alpha-KHF2 (space group I4/mcm) by GGA-PBEsol -> arithmetic mean of the Voigt and Reuss shear moduli 15.03 GPa, E_VRH 38.47 GPa, C11 52.36 GPa, C12 25.19 GPa, C13 15.06 GPa
Heusler ZrAu2In (space group Fm-3m) by PET-OMAD-S (machine-learned potential) -> arithmetic mean of the Voigt and Reuss shear moduli 24.99 GPa, E_VRH 70.40 GPa, C11 138.8 GPa, C12 123.6 GPa, C44 52.26 GPa, VRH Poisson's ratio 0.409
Na8SO3 (space group #221) by GGA-PBEsol -> arithmetic mean of the Voigt and Reuss shear moduli 23.43 GPa, E_VRH 58.94 GPa, highest zone-center phonon frequency of the computed cell 324.1 cm-1, mixing energy relative to Na2O and Na2S in the Fm-3m structure 59.84 meV per atom, VRH Poisson's ratio 0.258, isotropic aggregate VP 5.666 km s⁻¹
Heusler TiCu2In (space group Fm-3m) by PET-OMAD-S (machine-learned potential) -> arithmetic mean of the Voigt and Reuss shear moduli 43.69 GPa, E_VRH 117.4 GPa, C11 148.5 GPa, C12 113.1 GPa, C44 78.75 GPa, VRH Poisson's ratio 0.343
InGaNSb (space group #160) by MACE-MPA-0 (machine-learned potential) -> arithmetic mean of the Voigt and Reuss shear moduli 20.58 GPa, E_VRH 54.89 GPa, C11 79.56 GPa, C12 39.21 GPa, C13 39.69 GPa, C33 103.0 GPa
gamma-CuBr (space group F-43m), at 1.5 GPa by GGA-PBEsol -> arithmetic mean of the Voigt and Reuss shear moduli 11.80 GPa, E_VRH 33.30 GPa, C11 71.19 GPa, C12 58.48 GPa, C44 17.84 GPa; vs experiment: CuBr (F-43m) at ambient pressure: C11 43.5 GPa, C12 34.9 GPa, C44 14.7 GPa
CdZnSe2 (space group P-4m2) by PET-OMAD-S (machine-learned potential) -> arithmetic mean of the Voigt and Reuss shear moduli 21.21 GPa, E_VRH 56.49 GPa, C11 89.52 GPa, C12 29.16 GPa, C13 47.97 GPa, C33 75.09 GPa
HfTi2C2N (space group #164) by PET-OMat-S (machine-learned potential) -> arithmetic mean of the Voigt and Reuss shear moduli 169.8 GPa, E_VRH 414.2 GPa, C11 476.0 GPa, C12 134.5 GPa, C13 134.1 GPa, C33 458.3 GPa
rock-salt CsF (space group Fm-3m) by GGA-PBEsol -> arithmetic mean of the Voigt and Reuss shear moduli 10.97 GPa, E_VRH 28.86 GPa, C11 50.40 GPa, C12 13.87 GPa, C44 7.70 GPa, VRH Poisson's ratio 0.315; vs experiment: shear modulus 9.61 GPa (NaCl structure, polycrystal, 298 K, Voigt-Reuss-Hill average of single-crystal constants, from single-crystal elastic constants), Young's modulus 25.41 GPa (NaCl structure, polycrystal, 298 K, Voigt-Reuss-Hill average of single-crystal constants, from single-crystal elastic constants), C11 44.06 GPa (NaCl structure), C12 13.8 GPa (NaCl structure), C44 7.58 GPa (rocksalt), Poisson's ratio 0.318 (Voigt-Reuss-Hill average of Haussühl's measured elastic constants)
Y2ScInN4 (space group R-3m) by PET-MAD-S 1.6 (machine-learned potential) -> arithmetic mean of the Voigt and Reuss shear moduli 104.6 GPa, E_VRH 259.8 GPa, C11 326.8 GPa, C12 93.62 GPa, C13 82.02 GPa, C33 336.5 GPa
geikielite (magnesium titanate), P = 7.5 GPa by PET-OMAD-S (machine-learned potential) -> arithmetic mean of the Voigt and Reuss shear moduli 94.37 GPa, E_VRH 244.9 GPa, C11 362.4 GPa, C12 174.1 GPa, C13 121.8 GPa, C33 283.6 GPa
NiCuSn intermetallic (space group #107) by MACE-MPA-0 (machine-learned potential) -> arithmetic mean of the Voigt and Reuss shear moduli 35.05 GPa, E_VRH 95.58 GPa, C11 127.3 GPa, C12 104.7 GPa, C13 93.77 GPa, C33 244.8 GPa
NaLi2Rh3O6 (sodium lithium rhodium oxide) (space group #12) by PET-OMAD-S (machine-learned potential) -> arithmetic mean of the Voigt and Reuss shear moduli 57.54 GPa, E_VRH 149.7 GPa, highest zone-center phonon frequency of the computed cell 564.1 cm-1, mixing energy relative to NaRhO2 and LiRhO2 in the R-3m structure 17.86 meV per atom, VRH Poisson's ratio 0.301, isotropic aggregate VP 5.709 km s⁻¹
rock-salt lithium bromide (space group #225) by GGA-PBE -> arithmetic mean of the Voigt and Reuss shear moduli 16.19 GPa, E_VRH 40.17 GPa, C11 42.47 GPa, C12 17.51 GPa, C44 19.27 GPa, highest zone-center phonon frequency of the computed cell 170.3 cm-1; vs experiment: shear modulus 15.02 GPa (NaCl structure, polycrystal, 298 K, Voigt-Reuss-Hill average of single-crystal constants, from single-crystal elastic constants), Young's modulus 37.67 GPa (NaCl structure, polycrystal, 298 K, Voigt-Reuss-Hill average of single-crystal constants, from single-crystal elastic constants), C11 39.29 GPa (B1, single crystal, 298 K, adiabatic), C12 18.7 GPa (300 K), C44 19.3 GPa
CdO (cadmium oxide) (space group #225), P = 2 GPa by GGA-PBEsol -> arithmetic mean of the Voigt and Reuss shear moduli 51.03 GPa, E_VRH 138.0 GPa, C11 235.7 GPa, C12 116.3 GPa, C44 45.95 GPa, VRH Poisson's ratio 0.353
Nb (space group Im-3m), at 8 GPa by PET-OMAD-S (machine-learned potential) -> arithmetic mean of the Voigt and Reuss shear moduli 26.64 GPa, E_VRH 76.08 GPa, C11 232.9 GPa, C12 147.6 GPa, C44 19.26 GPa, VRH Poisson's ratio 0.428; vs experiment: Nb (Im-3m) at ambient pressure: Poisson's ratio 0.38 (annealed); Nb (bcc, Im-3m) at ambient pressure: shear modulus 37.27 GPa, Young's modulus 104.9 GPa, C11 247.4 GPa (single crystal, ultrasonic), C12 129 GPa, C44 28.7 GPa (298 K)
YScCu2 (space group Fm-3m) by PET-OMAD-S (machine-learned potential) -> arithmetic mean of the Voigt and Reuss shear moduli 29.41 GPa, E_VRH 78.65 GPa, highest zone-center phonon frequency of the computed cell 202.4 cm-1, mixing energy relative to YCu and ScCu in the Pm-3m structure 22.48 meV per atom, VRH Poisson's ratio 0.337, isotropic aggregate VP 4.504 km s⁻¹
GeSiO4 (space group #82) by GGA-PBEsol -> arithmetic mean of the Voigt and Reuss shear moduli 23.14 GPa, E_VRH 53.82 GPa, C11 68.39 GPa, C12 -16.61 GPa, C13 20.80 GPa
MgAgAs-type ScAuSn by GGA-PBEsol -> arithmetic mean of the Voigt and Reuss shear moduli 49.27 GPa, E_VRH 127.3 GPa, C11 150.6 GPa, C12 77.59 GPa, C44 60.25 GPa, VRH Poisson's ratio 0.292
HfWMoC3 (hafnium tungsten molybdenum carbide) (space group #156) by PET-OMAD-S (machine-learned potential) -> arithmetic mean of the Voigt and Reuss shear moduli 144.2 GPa, E_VRH 371.0 GPa, C11 456.9 GPa, C12 168.7 GPa, C13 229.4 GPa, C33 440.5 GPa
BeZnSeTe (space group P3m1), -0.5% biaxial strain in the (0001) plane by GGA-PBEsol -> arithmetic mean of the Voigt and Reuss shear moduli 34.13 GPa, E_VRH 87.18 GPa, C11 114.0 GPa, C12 44.26 GPa, C13 32.53 GPa
AgSn3 intermetallic (space group #139) by PET-OMat-S (machine-learned potential) -> arithmetic mean of the Voigt and Reuss shear moduli 5.12 GPa, E_VRH 14.91 GPa, C11 62.08 GPa, C12 54.40 GPa, C13 52.01 GPa, C33 58.87 GPa
beta-lead fluoride by GGA-PBEsol -> arithmetic mean of the Voigt and Reuss shear moduli 24.14 GPa, E_VRH 65.58 GPa, C11 113.2 GPa, C12 59.44 GPa, C44 22.46 GPa; vs experiment: shear modulus 22.7 GPa (β), Young's modulus 60.6 GPa (β), C11 88.8 GPa (fluorite, single crystal), C12 47.2 GPa (fluorite, single crystal), C44 24.54 GPa (fluorite, single crystal)
Li8SO3 (space group #221) by GGA-PBEsol -> arithmetic mean of the Voigt and Reuss shear moduli 45.80 GPa, E_VRH 111.8 GPa, highest zone-center phonon frequency of the computed cell 736.4 cm-1, VRH Poisson's ratio 0.221, isotropic aggregate VP 8.146 km s⁻¹, transverse elastic wave velocity in the polycrystal 4.875 km s⁻¹